DFT-PBE predicts that DyNi2Al3 (P6/mmm) has a lattice constant a of 9.007 Å and a lattice constant c of 4.065 Å. In experiments on it, a = 8.92, c = 3.936 Å (HoNi2.6Ga2.4 type).

DFT (r2SCAN) predicts that Rb3NbO8 (I-42m) (remark: doubtful) has a hole mass (harmonic mean over directions) of 4.456 m_e.

DFT-PBEsol predicts that tetragonal PTO ([110] axis strained uniaxially by -0.8%) has a lattice constant a of 3.855 Å, a lattice constant c of 4.262 Å, a density of 7.945 g/cm³, a mean distance to the nearest neighbour of 1.993 Å, a shortest distance from Pb to its first shell of neighbours of 2.499 Å and a longest distance from Pb to its first shell of neighbours of 2.784 Å. When unstrained PbTiO3 (P4mm) is measured, the density is 7.9 g/cm³ (single crystal). When unstrained PbTiO3 (P4mm) is measured, a = 3.901, c = 4.15 Å (300 K, synchrotron powder XRD).

DFT-PBEsol gives Au3Mg2 (P-3m1) a density of 10.84 g/cm³, a mean distance to the nearest neighbour of 2.727 Å, a lattice constant a of 4.492 Å, a lattice constant c of 5.605 Å and a mean distance from the Mg site to its 11 nearest neighbours of 2.997 Å.

DFT-PBE predicts that LaYSc2O6 (Fm-3m) (remark: doubtful: it includes the strain energy of another functional's geometry) has a formation energy of -3.19 eV per atom.

PET-OMAD-S (machine-learned potential) gives HfV3Si4 (Pmm2) (remark: without LO-TO splitting) a highest zone-center phonon frequency of 429 cm⁻¹.

HSE06@PBE gives rhombohedral KNbO3 (R3m) (+2% uniaxial strain along [0001]) a calculated band gap of 4.39 eV.

DFT-PBE gives ordered Zn0.5Cd0.5Te (P3m1) ([11-20] axis strained uniaxially by -0.75%) a volume of 32.8 Å³ per atom.

DFT-PBE gives In2NAs (Pmm2) a formation energy of 0.10 eV per atom.

PBE+D3(BJ) predicts that NbBiBr (P3m1) has a calculated band gap of 0.00 eV.

DFT-PBEsol predicts that ordered Rb0.5Li0.5TaO3 (P4/mmm) has a calculated band gap of 2.11 eV.

DFT (r2SCAN) predicts that Al2S2Te (I41md) has a calculated smallest direct gap of 3.265 eV.

DFT-PBE gives ordered PtGe0.5Si0.5 (Pmn21) (+3% (001) biaxial strain) a lattice constant a of 3.765 Å, a lattice constant b of 5.978 Å, a lattice constant c of 5.898 Å, a density of 12.28 g/cm³, a mean distance to the nearest neighbour of 2.486 Å and a shortest distance from Si to its first shell of neighbours of 2.438 Å.

GFN1-xTB (tight binding) gives Co2NiSi6 (P-3m1) (-2.4% (0001) biaxial strain) an energy relative to the unstrained cell of 12.84 meV/atom and a mean in-plane stress, positive in tension of -5.895 GPa.

DFT-PBE gives ordered InSb0.75As0.25 (P-43m) a density of 5.374 g/cm³, a mean distance to the nearest neighbour of 2.779 Å, a lattice constant a of 6.526 Å and a mean distance from the Sb site to its 4 nearest neighbours of 2.859 Å.

DFT-PBEsol predicts that CsRbGe2Cl6 (Pm) (+1.6% uniaxial strain along [100]) has a volume of 31.4 Å³ per atom.